Calculated properties

InBAs2 (P3m1) by PBEsol → cell parameter a 3.768 Å, lattice constant c 6.583 Å
LaPd2Sb2 (100) (P4/nmm), 4.6 Å thick by PET-OMAD-S (machine-learned potential) → surface energy σ 0.67 J m-2
Ti3SiO8 (P-4m2), N_O defect (next to 2 Ti), 1/16 substitution by r2SCAN → total spin magnetic moment of the cell 1 μB, maximum spin magnetic moment on a single atom 0.603 μB
TaWS2Se2 (P-6m2), N_S defect, 1/8 substitution by PBE+D3(BJ) → ΔE_sub 1.97 eV
lead dibromide (PbBr2) (Cmce), sheet, thickness of 3 layers by LDA → cleavage energy Ecl 0.15 J m-2
RbLiF2 (C2/c), (001) surface, 7.7 Å film by SevenNet-l3i5 (machine-learned potential) → surface energy σ 0.38 J m-2
thortveitite-type Mg2As2O7 (C2/m) by r2SCAN → average volume per atom 11.8 Å^3/atom; vs experiment: volume 11.77 Å³/atom (diffraction)
SnSi3CGe3 (P3m1), V_Ge[0] defect (site 2 of 3), 32-atom supercell, elemental reference states by PBE (remark: doubtful: it includes the strain energy of another functional's geometry) → E_form 2.19 eV
PdMg3 (111) (Pm-3m), 9.6 Å thick by PBE (remark: doubtful) → DOS within ~0.2 eV of EF 0.464 states/eV per atom
NaAgO (F-43m) by PBEsol → average volume per atom 14.6 Å^3/atom; vs experiment: NaAgO (I-4m2): volume 17.37 Å³/atom (diffraction)
SnPtS4 (P2/m), sheet, number of layers: 1 by LDA → ionization energy 6.24 eV
TiSSe, V_Se[0] defect in a sheet, 36-atom supercell by PBEsol (remark: doubtful) → WF 5.27 eV
WMoGe2Si2 (110) (C2/m), 9.0 Å thick by PBEsol → DOS within ~0.2 eV of EF 0.495 states/eV per atom
CaMgSe2 (P4/mmm) by r2SCAN → average volume per atom 23.6 Å^3/atom
GeSi2 (C2/m), Ge_Si[0] defect (next to 2 Ge and 2 Si), -3% biaxial strain in the (001) plane (cubic {311}), 36-atom supercell by PBEsol → mean outward NN displacement Δr around the defect 0.038 Å, largest displacement magnitude among host-lattice atoms 0.044 Å
stishovite (silicon dioxide), V_O[0] defect, 24-atom supercell by PBE → mean outward NN displacement Δr around the defect -0.042 Å, largest displacement magnitude among host-lattice atoms 0.084 Å